DFT results

compound & space group & case & functional & result & measured \\
\hline
AlInY$_{6}$N$_{8}$ & P$\bar{4}$2m & - & r²SCAN & hole effective mass (harmonic mean over directions) 1.604 m₀ & - \\
Co2NiSi6 & P-3m1 & - & GGA-PBE & a-axis lattice constant 3.791 Å; unit cell dimension c 9.350 Å; density 4.923 g/cm³; average nearest-neighbor distance 2.304 Å & - \\
WTiSi$_{4}$ & Amm2 & - & SevenNet-0 (machine-learned potential) & V/N 14.1 Å³/atom & - \\
ordered CdSe$_{0.5}$Te$_{0.5}$ & P3m1 & - & PET-MAD-S 1.6 (machine-learned potential) & V/N 32.0 Å³/atom & - \\
rock-salt aluminum arsenide & - & - & GGA-PBE & V/N 18.7 Å³/atom & AlAs (F-43m): volume 22.67 Å³/atom (diffraction) \\
SrBi & Cmcm & at 6 GPa & GGA-PBEsol & a-axis lattice constant 4.635 Å; lattice parameter b 11.89 Å; unit cell dimension c 4.510 Å; density 7.925 g/cm³; average nearest-neighbor distance 3.223 Å; distance from strontium to the closest atom in its first coordination shell 3.223 Å & - \\
B$_{7}$N$_{6}$P & I$\bar{4}$m2 & - & GGA-PBEsol & a-axis lattice constant 2.636 Å; unit cell dimension c 26.41 Å; density 3.450 g/cm³; average nearest-neighbor distance 1.605 Å; distance from boron to the closest atom in its first coordination shell 1.581 Å; longest B–neighbour distance in the first coordination sphere 1.589 Å & - \\
BC8 germanium & - & - & GGA-PBEsol & V/N 20.9 Å³/atom & Ge (Fd-3m): volume 22.64 Å³/atom (298 K, diffraction) \\
SnAgCoMn & F$\bar{4}$3m & - & LDA & density of electronic states g(E) within roughly 0.2 eV on either side of the Fermi level 0.810 states/eV per atom; ⟨v$_{F}$⟩ 3.490 10⁵ m/s; degree of spin polarisation around E$_{F}$ -29.72 %; elastic modulus C$_{11}$ 151.3 GPa; elastic modulus C$_{12}$ 155.5 GPa; elastic modulus C$_{44}$ 48.15 GPa & - \\
ordered Ge$_{0.25}$Sn$_{0.75}$O$_{2}$ & P312 & - & GGA-PBEsol & calculated energy band gap 2.15 eV & - \\
hafnium disulfide & - & sheet, on the lattice of HfSe2 & HSE06 & calculated energy band gap 2.53 eV & - \\
GaScO$_{3}$ & R32 & - & GLLB-SC & calculated energy band gap 6.27 eV & - \\
CoMnOS & Cm & +1% uniaxial strain along [010] & GGA-PBE & V/N 13.8 Å³/atom & - \\
ordered InP$_{0.5}$As$_{0.5}$ & Pmn2$_{1}$ & +1% uniaxial strain along [100] & GGA-PBE & calculated energy band gap 0.00 eV & - \\
Ti$_{2}$TaHfO$_{8}$ & Pmmm & -1% biaxial strain in the (001) plane & r²SCAN & density of electronic states g(E) within roughly 0.4 eV on either side of the Fermi level 0.350 states/eV per atom; degree of spin polarisation around E$_{F}$ 48.85 %; highest spin magnetic moment among all atomic sites 0.463 μ_B; elastic strain energy 4.569 meV per atom; mean in-plane stress σ$_{∥}$ (positive = tensile) -6.164 GPa & - \\
ordered Ge$_{0.5}$Si$_{2.5}$N$_{4}$ & Pm & - & LDA & a-axis lattice constant 7.640 Å; lattice parameter b 2.925 Å; unit cell dimension c 7.663 Å; density 3.633 g/cm³; average nearest-neighbor distance 1.734 Å; conventional unit-cell parameter β 119.8 degrees & - \\